Measurements on Li (Im-3m) find a = 3.509 Å (298 K, isotopically 7Li). At the r2SCAN0 level, cubic Li (No. 229) shows a lattice parameter along the a axis of 3.487 angstrom.
Experimentally, FeBO3 (R-3c) has a = 4.626, c = 14.493 Å (rhombohedral calcite structure, single crystal). According to HSEsol, calcite-type FeBO3 has a lattice parameter along the a axis of 4.591 angstrom and a lattice parameter c of 14.350 angstrom.
When Ni3TeO6 (R3) is measured, the ordered moment is 2.03 μB (for Ni, neutron powder diffraction). According to GGA-PBE, rhombohedral Ni3TeO6 (No. 146) has a Ni spin moment of 1.49 μB.
When Li2O (Fm-3m) is measured, the bulk modulus is 82 GPa (300 K, from elastic constants by inelastic neutron scattering). According to r2SCAN+rVV10, alpha-Li2O has a bulk elastic modulus of 89 GPa.
At the revPBE level, triclinic Al3SrLiN4 (No. 2) shows a volume per atom of 12 Å³/atom.
In the lab, PbMg2 (Fm-3m) shows a shear modulus of 28.3 GPa, a Young's modulus of 68.2 GPa, a Poisson's ratio of 0.21, a C11 of 71.7 GPa and a C12 of 22.1 GPa. At the rVV10 level, cubic PbMg2 (No. 225) shows an orientation-averaged shear modulus G of 19.8 GPa, an orientation-averaged Young's modulus of 49.7 GPa, an orientation-averaged Poisson's ratio of 0.251, an elastic constant C11 of 53.7 GPa, an elastic constant C12 of 23.1 GPa and an elastic constant C13 of 23.1 GPa.
At the rVV10 level, monoclinic Hg3Cs2I8 (No. 8) shows an E_form of -0.7 eV per atom.
At the B3LYP level, GdMnO3 (Pnma) shows a magnetization M of 0.6 μ_B/atom.
Experimentally, Fe2CoGa (Fm-3m) has a volume of 11.99 Å³/atom (diffraction). At the B3LYP level, Fe2CoGa (F-43m) shows a volume per atom of 13 Å³/atom.
At the revPBE level, perovskite CuKF3 (No. 140) (remark: the highest of several in any direction) shows a LO(Γ) frequency of 489 1/cm.
In experiments on AlTi3C2 (P63/mmc), a = 3.08 Å (powder XRD). At the B3LYP level, AlTi3C2 MAX phase shows a lattice parameter along the a axis of 3.086 angstrom and a lattice parameter c of 18.607 angstrom.
Measurements on TiO2 (I41/amd) find a formation enthalpy of -939.7 kJ/mol (anatase, 298 K). According to GGA-PBEsol, anatase TiO2 (No. 141) has an E_form of -3.1 eV per atom.
At the RPA level, tetragonal AgZr2 (No. 139) (r²SCAN-relaxed geometry) (remark: from hcp Zr) shows an E_form of -0.1 eV per atom.
In the lab, AgTe (Pnma) shows a = 20.1, b = 8.882, c = 4.614 Å (diffraction, on the paper's own axes). At the rVV10 level, orthorhombic AgTe (No. 62) (remark: it relaxed far from the starting structure) shows a lattice parameter along the a axis of 20.332 angstrom, a lattice parameter b of 9.079 angstrom and a lattice parameter c of 4.809 angstrom.
Experiment gives Al2Mg3Si3O12 (Ia-3d) a = 11.454 Å (garnet, synthetic, anhydrous). According to LDA, pyrope (Al2Mg3Si3O12) has a lattice parameter along the a axis of 11.349 angstrom.
In experiments on LaH2 (Fm-3m), a = 5.667 Å (fluorite, X-ray diffraction). At the r2SCAN+D3 level, fluorite-type LaH2 shows a lattice parameter along the a axis of 5.638 angstrom.
According to HSEsol, A15 IrTi3 (No. 223) has a Ti spin moment of 0.33 μB.
According to DD-r2SCANH with spin-orbit coupling, monoclinic CsSbS2 (No. 14) (r2SCAN+rVV10 optimized structure) has a computed smallest direct gap of 3.32 eV.
At the revPBE level, cubic V4GaS8 shows an orientation-averaged shear modulus G of 43.0 GPa, an orientation-averaged Young's modulus of 106 GPa, an orientation-averaged Poisson's ratio of 0.237, an elastic constant C11 of 114 GPa, an elastic constant C12 of 44.3 GPa and an elastic constant C13 of 44.3 GPa.
According to r2SCAN+rVV10, hexagonal InSc3 has a cohesive energy (Ec) of 4.21 eV per atom.
According to vdW-DF2, half-Heusler PdErSb has an E_form of -1.0 eV per atom.
As measured, BaPdI4O12 (P1) has a volume of 16.60 Å³/atom (293 K, diffraction). According to RPBE, triclinic BaPdI4O12 (No. 1) (remark: it relaxed far from the starting structure) has a volume per atom of 21 Å³/atom.
In the lab, Ga5Gd3O12 (Ia-3d) shows a Debye temperature of 515 K (garnet, from elastic constants). According to r2SCAN0, Ga5Gd3O12 garnet has a Debye temperature θD of 528 K.
Experiment gives Pd3Ti (P63/mmc) a = 5.489, c = 8.964 Å. At the r2SCAN-L level, D024 Pd3Ti (No. 194) shows a lattice parameter along the a axis of 5.541 angstrom and a lattice parameter c of 9.051 angstrom.
As measured, LaS (Fm-3m) has a volume of 25.08 Å³/atom (diffraction). At the HSEsol level, NaCl-type LaS shows a volume per atom of 25 Å³/atom.
When CuGd2O4 (I4/mmm) is measured, the volume is 12.75 Å³/atom (diffraction). At the r2SCAN+D3 level, tetragonal CuGd2O4 (No. 139) shows a volume per atom of 13 Å³/atom.
According to RPBE, monoclinic AlI3 (No. 14) (remark: it relaxed far from the starting structure) has a computed bandgap of 3.3 eV.
In the lab, ZnCr2Se4 (Fd-3m) shows an ordered moment of 3.04 μB (for Cr, 1.5 K, powder neutron diffraction). According to HSE, ZnCr2Se4 (Fd-3m) has a Cr spin moment of 3.00 μB.
In the lab, V2FeO4 (Fd-3m) shows a saturation moment per atom of 0.151 μB (spinel, 4 K). At the PBE+U level, spinel V2FeO4 shows a magnetization M of 0.0 μ_B/atom.
In the lab, AgCl (Fm-3m) shows a volume of 21.33 Å³/atom (diffraction). According to BLYP, rock-salt AgCl (Fm-3m) has a volume per atom of 24 Å³/atom.
Experimentally, Pb2Pd (I4/mcm) has a Debye temperature of 152 K (calorimetric, low-temperature specific heat). According to HSEsol, tetragonal Pb2Pd (No. 140) has a Debye temperature θD of 160 K.
At the optB86b-vdW level, BaLa2In2Se7 (Pbam) shows a volume per atom of 27 Å³/atom.